formula  symmetry  system  functional  remark  result  expt.
TiW4Si10  I4/mmm  Al substituting for Si (site 5 of 5), 5% Al  PBEsol  -  D(E) averaged from about 0.4 eV below to about 0.4 eV above E$_F$ 0.241 states/eV per atom  -
PtSeTe  P3m1, No. 156  V$_{Te}$ (q = 0) (site 4 of 4), 36-atom supercell, referenced to the pure elements  r2SCAN+SOC  doubtful: it includes the strain energy of another functional's geometry  energy of formation 1.39 eV  -
Pt3Ag2  P1  Pb substituting for Ag (site 3 of 4), 1 in 12  PBEsol  -  substitution energy E$_{sub}$ -0.21 eV  -
InPd$_2$La$_2$  P4/mbm, No. 127  -  HSE06  doubtful  D(E) averaged from about 0.2 eV below to about 0.2 eV above E$_F$ 0.407 states/eV per atom  -
Nb3Mo2  I4/mmm  neutral Mo vacancy, 25-atom cell  PBEsol  -  D(E) averaged from about 0.4 eV below to about 0.4 eV above E$_F$ 0.845 states/eV per atom  -
InGa2As2Sb  I-4m2  Si substituting for Ga, 1 in 10  r2SCAN+D3(BJ)  doubtful  substitution energy E$_{sub}$ 1.16 eV  -
(001) Al$_2$CoRu$_2$ surface  I4/mmm, No. 139  film thickness 21.1 Å  HSE06  -  calculated bandgap 0.00 eV  -
CoIr$_2$  -  film, in (110) orientation,, ~9 Å thick ({100} of the parent cubic lattice), outermost Co replaced by Rh  MS-PBEl  -  D(E) averaged from about 0.2 eV below to about 0.2 eV above E$_F$ 1.165 states/eV per atom; spin polarization ratio near the Fermi energy -5.51 %; maximum local spin moment 1.453 μB  -
(10$\bar{1}$1) Ca$_4$Se$_3$ surface  R$\bar{3}$m, No. 166  film thickness 3.5 Å  r2SCAN  -  electron work function 2.98 eV  -
SnSc$_2$MgO$_6$  R3, No. 146  Cu$_{Mg}$, 1 out of 4  MS1  -  net spin magnetization integrated over the cell 1 μB; maximum local spin moment 0.689 μB  -
(110) Ga$_4$RhSc$_5$ surface  P4/mmm, No. 123  film thickness 9.3 Å  PET-OMat-S (machine-learned potential)  -  surface energy σ 1.16 J/m²  -
Y$_3$Ca  -  film, in (0001) orientation,, approximately 11 Å in thickness, {0001}-oriented with respect to the parent hexagonal axes  LDA  -  electron work function 3.34 eV  -
Y4C5  Pbam  Hf substituting for Y (5-fold site), 1 in 16  MACE-MPA-0 (machine-learned potential)  -  substitution energy E$_{sub}$ -0.19 eV  -
Sc2NS  P63/mmc  neutral N vacancy, 32-atom cell, from the pure elements  optB88-vdW  doubtful: it includes the strain energy of another functional's geometry  energy of formation 5.05 eV  -
ordered PbSe$_{0.5}$Te$_{0.5}$  I4$_1$/amd, No. 141  -  optB88-vdW  -  calculated bandgap 0.48 eV  PbSe0.5Te0.5 (alloy, Fm-3m): band gap 0.3 eV (300 K, optical gap)
Ga$_4$In$_3$PAs$_6$  R3m, No. 160  Ga$_{In}$ (q = 0) (site 1 of 3), 42-atom supercell, referenced to the pure elements  r2SCAN+D4  -  energy of formation -0.34 eV  -